First-principles data

Ba2AlTaO6 in P4/mmm by revPBE (remark: doubtful: it includes the strain energy of another functional's geometry) → formation energy from the elements -2.90 eV per atom
hexagonal ReMo$_{3}$S$_{8}$ in #187 by r2SCAN (remark: doubtful: it includes the strain energy of another functional's geometry) → formation energy from the elements -0.80 eV per atom
HfWN2 in P-6m2 by LDA → formation energy from the elements -1.54 eV per atom
tetragonal PdAg$_{2}$H$_{4}$ in #139 by LDA (remark: doubtful: it includes the strain energy of another functional's geometry) → formation energy from the elements 0.06 eV per atom
C16 Zr2Ni in I4/mcm by PET-OMat-S (machine-learned potential) → formation energy from the elements -0.33 eV per atom [expt.: formation enthalpy -93.61 kJ/mol (298 K, direct synthesis calorimetry)]
Li2TaNbS6 in R-3 by PBEsol → formation energy from the elements -0.98 eV per atom
tetragonal WTiN$_{2}$ in #123 by PBE → formation energy from the elements -0.78 eV per atom
rutile-type silica by LDA (remark: doubtful: it includes the strain energy of another functional's geometry) → formation energy from the elements -3.14 eV per atom [expt.: formation enthalpy -874.4 kJ/mol (stishovite, 298 K)]
monoclinic Ru$_{2}$Pt$_{2}$GeSi$_{3}$ in #6 by PBE → formation energy from the elements -0.59 eV per atom
hexagonal zinc selenide in #194 by PET-OMat-S (machine-learned potential) (remark: doubtful: it includes the strain energy of another functional's geometry) → formation energy from the elements -0.38 eV per atom [expt.: ZnSe (F-43m): formation enthalpy -163 kJ/mol]
W3Cr2Si3 in Cmcm by PBE → formation energy from the elements -0.01 eV per atom
orthorhombic Ni$_{6}$NbTa in #25 by WC (remark: doubtful: it includes the strain energy of another functional's geometry) → formation energy from the elements -0.35 eV per atom